First-principles data

[HSE06] zincblende cadmium(II) selenide: calculated minimum vertical band gap = 1.235 eV; vs measured: band gap = 1.68 eV (zincblende, 298 K)
[HSE06@PBE] thallium indium sulfide (space group I4/mcm): calculated minimum vertical band gap = 1.258 eV; vs measured: TlInS2 (monoclinic layered, C2/c): smallest direct gap = 2.28 eV (300 K, optical measurements)